[r²SCAN] ilmenite-type ZnSiO3 [R-3], +3.6% uniaxial strain along [0001], other dimensions held (remark: doubtful): hole mass (harmonic mean over directions) = 1.809 m_e
[HSE06] ULi6O6 [R-3]: volume = 11.4 Å³ per atom [experiment: ULi6O6 (R-3m): volume = 11.35 Å³/atom (diffraction)]
[EAM (force field)] Cu5Pt3 [Cmmm]: volume = 12.3 Å³ per atom
[HSEsol+SOC] NbTaB4 [Cmmm]: calculated band gap = 0.00 eV